fcc Cu by GGA-PBEsol → bulk modulus 165 GPa [expt.: bulk modulus = 139 GPa (fcc, synchrotron powder XRD under pressure)]
ordered LaP₀.₈As₀.₂ [No. 71] by GGA-PBEsol → volume 27.0 Å³ per atom
Si₂CO₆ [No. 5], (001)-plane biaxial strain: +0.5% by PET-OMat-S (machine-learned potential) → volume 10.8 Å³ per atom
Ni₅Cu₂ [No. 71] by HSE → density of states within about 0.2 eV of the Fermi level 0.239 states/eV per atom, spin polarisation near the Fermi level -17.56 %, largest spin moment on one atom 0.964 μB
alpha-TiPt, (100)-plane biaxial strain: -1% by MEAM (force field) → volume 15.6 Å³ per atom [expt.: unstrained TiPt (Pm-3m): volume = 16.26 Å³/atom (diffraction)]
YSc4Pt5 [P4/mmm] by GGA-PBEsol (remark: doubtful) → density of states within about 0.2 eV of the Fermi level 0.513 states/eV per atom
Ta₆CuP₂ [No. 189] by r²SCAN → density of states within about 0.2 eV of the Fermi level 0.685 states/eV per atom
C₂₄H₁₈N₆ [No. 2], (010)-plane biaxial strain: -1.2% by r2SCAN+D3(BJ) → volume 9.5 Å³ per atom [expt.: unstrained C24H18N6 (P-1): volume = 10.20 Å³/atom (298 K, diffraction)]
CsCl-type CsBr by r²SCAN → volume 40.5 Å³ per atom
Mn₃IrRhSe₈ [No. 8], at p = 1 GPa by OFR2 (remark: not the ground state) → density of states within about 0.4 eV of the Fermi level 0.329 states/eV per atom, spin polarisation near the Fermi level 36.95 %, largest spin moment on one atom 4.152 μB
FeRh₃ [No. 194] by GGA-PBEsol (remark: not the ground state) → net magnetic moment 0.80 μB per atom
Au₃TaTe₄ [No. 111], (001)-plane biaxial strain: +2% by MACE-MPA-0 (machine-learned potential) → volume 32.2 Å³ per atom
Li₃SbS₄ [No. 139] by mBEEF → density of states within about 0.2 eV of the Fermi level 0.441 states/eV per atom
Ag₂Zn₅Al [No. 139], I4/mmm before relaxation by r²SCAN → formation energy 0.03 eV per atom
PdAg [No. 227] by vdW-DF3-opt2 → volume 15.9 Å³ per atom
BaAg₂GeS₃Se [No. 4], (100)-plane biaxial strain: -2% by GGA-PBEsol → volume 23.5 Å³ per atom
PtNiAl₂ [No. 123] by HSE03 → density of states within about 0.2 eV of the Fermi level 0.308 states/eV per atom, mean Fermi velocity 9.145 10⁵ m/s, energy relative to the Fm-3m structure 35.64 meV/atom
MgLi₂GeS₄ [No. 121], keeping the MgLi₂SnS₄ lattice by MACE-MPA-0 (machine-learned potential) → elastic constant C44 22.54 GPa, Poisson's ratio (Hill average) 0.227, longitudinal speed of sound in a polycrystal 4.959 km/s, transverse speed of sound in a polycrystal 2.947 km/s, elastic Debye temperature 344.0 K
Sc₆ZrTa [No. 25] by r²SCAN → volume 23.1 Å³ per atom
TiPtO4 [P-421m] by GGA-PBEsol → volume 10.6 Å³ per atom
NbCo₂ [No. 194], (0001)-plane biaxial strain: -0.8% by GGA-PBEsol → density of states within about 0.4 eV of the Fermi level 1.478 states/eV per atom, spin polarisation near the Fermi level -3.67 %, largest spin moment on one atom 0.247 μB, energy relative to the unstrained cell 2.271 meV/atom, mean in-plane stress, positive in tension -3.406 GPa
ZrGeO4 [Cmmm] by r²SCAN → volume 11.1 Å³ per atom [expt.: ZrGeO4 (I41/a): volume = 10.41 Å³/atom (diffraction)]
Ru₃IrCo₃ [No. 160] by r²SCAN → density of states within about 0.2 eV of the Fermi level 0.999 states/eV per atom, spin polarisation near the Fermi level -15.28 %, largest spin moment on one atom 2.050 μB
PtCu₃Al [No. 44] by r²SCAN → formation energy -0.36 eV per atom